With DFT (PBEsol), we obtain for AlGaIr₂ in P4/mmm, No. 123 a N(E) within ~0.2 eV of EF of 0.392 states/eV per atom, a ⟨vF⟩ of 3.472 10⁵ m/s, a VRH shear modulus G of 67.23 GPa, an isotropic Young's modulus in the Voigt–Reuss–Hill (VRH) scheme of 184.9 GPa, a C11 of 291.0 GPa and a C12 of 225.8 GPa.

Calculations on Al₂NiRh in R3m, No. 160 (using the NiAgAl₂ cell parameters) with r2SCAN meta-GGA yield a N(E) within ~0.2 eV of EF of 0.651 states/eV per atom and a ⟨vF⟩ of 4.044 10⁵ m/s.

Calculations on CrB-type yttrium monosilicide in Cmcm, No. 63 ([100] axis strained uniaxially by +1.6%) with HSE06 hybrid DFT yield a N(E) within ~0.2 eV of EF of 0.420 states/eV per atom, a ⟨vF⟩ of 5.460 10⁵ m/s, a strain energy Es of 2.324 meV per atom and an applied uniaxial stress (σ > 0 for tension) of 2.196 GPa.

Calculations on ScAuTe2 in R3m with DFT (PBEsol) yield a N(E) within ~0.2 eV of EF of 0.159 states/eV per atom and a ⟨vF⟩ of 3.315 10⁵ m/s.

With OFR2, we obtain for InHfZn in I4mm a N(E) within ~0.2 eV of EF of 0.498 states/eV per atom and a ⟨vF⟩ of 5.403 10⁵ m/s.

With HSE06 hybrid DFT, we obtain for MgSn₂ in R32, No. 155 (using the MgIn₂ cell parameters) (remark: doubtful) a N(E) within ~0.2 eV of EF of 0.445 states/eV per atom.

Calculations on AuIn₃Zr₄ in P4/mmm, No. 123 with HSE06 hybrid DFT yield a N(E) within ~0.2 eV of EF of 0.497 states/eV per atom.

Calculations on PdSi₂Zr₂ in Immm, No. 71 with mBEEF yield a N(E) within ~0.2 eV of EF of 0.570 states/eV per atom.

With HSE06 hybrid DFT, we obtain for C₂Fe₂La in I4/mmm, No. 139 a N(E) within ~0.2 eV of EF of 0.329 states/eV per atom, a VRH shear modulus G of 98.70 GPa, an isotropic Young's modulus in the Voigt–Reuss–Hill (VRH) scheme of 249.4 GPa, a C11 of 407.1 GPa, a C12 of 92.94 GPa and a C13 of 99.12 GPa.

With DFT (PBEsol), we obtain for HfZnZr in I4mm, No. 107 a N(E) within ~0.2 eV of EF of 0.920 states/eV per atom, a ⟨vF⟩ of 3.401 10⁵ m/s, a VRH shear modulus G of 48.15 GPa, an isotropic Young's modulus in the Voigt–Reuss–Hill (VRH) scheme of 126.4 GPa, a C11 of 165.2 GPa and a C12 of 76.64 GPa.

With r2SCAN+rVV10, we obtain for Cr₄In in I4/m, No. 87 a N(E) within ~0.2 eV of EF of 0.761 states/eV per atom.

With DFT-LDA, we obtain for Ir₂PtTi₃ in P4/mmm, No. 123 (+2.4% biaxial (001) strain at constant perpendicular cell length) a N(E) within ~0.2 eV of EF of 1.104 states/eV per atom, a strain energy Es of 27.69 meV per atom and an average in-plane normal stress (+ tensile, − compressive) of 11.48 GPa.

Calculations on Mg3Sr in Fm-3m with HISS yield a N(E) within ~0.2 eV of EF of 0.492 states/eV per atom and a ⟨vF⟩ of 7.156 10⁵ m/s.

Calculations on CoIrMgZr in F-43m, No. 216 with HSE06 hybrid DFT yield a N(E) within ~0.2 eV of EF of 0.091 states/eV per atom, a VRH shear modulus G of 103.2 GPa, an isotropic Young's modulus in the Voigt–Reuss–Hill (VRH) scheme of 257.8 GPa, a C11 of 288.4 GPa, a C12 of 112.9 GPa and a C44 of 115.0 GPa.

With DFT (PBEsol), we obtain for L12 Co₃Nb a N(E) within ~0.2 eV of EF of 0.971 states/eV per atom and a ⟨vF⟩ of 2.691 10⁵ m/s.

With optB86b-vdW, we obtain for CuInSn in P4₂/mmc, No. 131 a N(E) within ~0.2 eV of EF of 0.357 states/eV per atom.

Calculations on B₆NbTa₂ in P6/mmm, No. 191 with SCAN yield a N(E) within ~0.2 eV of EF of 0.307 states/eV per atom.

With r2SCAN+SOC, we obtain for Mo₃Ta₄W₂ in P-3m1, No. 164 a N(E) within ~0.2 eV of EF of 0.587 states/eV per atom.

With MS-PBEl, we obtain for D022 NbNi₃ ([001] axis strained uniaxially by -1%) a N(E) within ~0.2 eV of EF of 0.407 states/eV per atom, a ⟨vF⟩ of 4.127 10⁵ m/s, a strain energy Es of 0.908 meV per atom and an applied uniaxial stress (σ > 0 for tension) of -2.316 GPa.

With rev-vdW-DF2, we obtain for hexagonal iron monogermanide a N(E) within ~0.2 eV of EF of 0.845 states/eV per atom, a spin polarisation of the electronic states near the Fermi level of -46.21 % and a maximum local spin moment of 1.450 μB. In the lab, it shows an ordered moment of 1.7 μB (hexagonal, for Fe, neutron diffraction).

With HSE06 hybrid DFT, we obtain for B₂PtRh in I-4m2, No. 119 (under 4.5 GPa pressure) a N(E) within ~0.2 eV of EF of 0.334 states/eV per atom and a ⟨vF⟩ of 6.612 10⁵ m/s.

With optB88-vdW, we obtain for AsN₃NbTa₃ in Cm, No. 8 a N(E) within ~0.2 eV of EF of 0.068 states/eV per atom.

Calculations on AlScZn₄ in F-43m, No. 216 with SCAN yield a N(E) within ~0.2 eV of EF of 0.461 states/eV per atom.

Calculations on CeScSi in I4/mmm, No. 139 (-3% biaxial (001) strain at constant perpendicular cell length) with r2SCAN+SOC yield a N(E) within ~0.2 eV of EF of 1.572 states/eV per atom, a maximum local spin moment of 1.003 μB and a maximum on-site orbital magnetic moment (absolute value) of 0.178 μB. Experiment gives unstrained CeScSi (P-1) an ordered moment of 1.51 μB (for Ce, 1.5 K, neutron powder diffraction).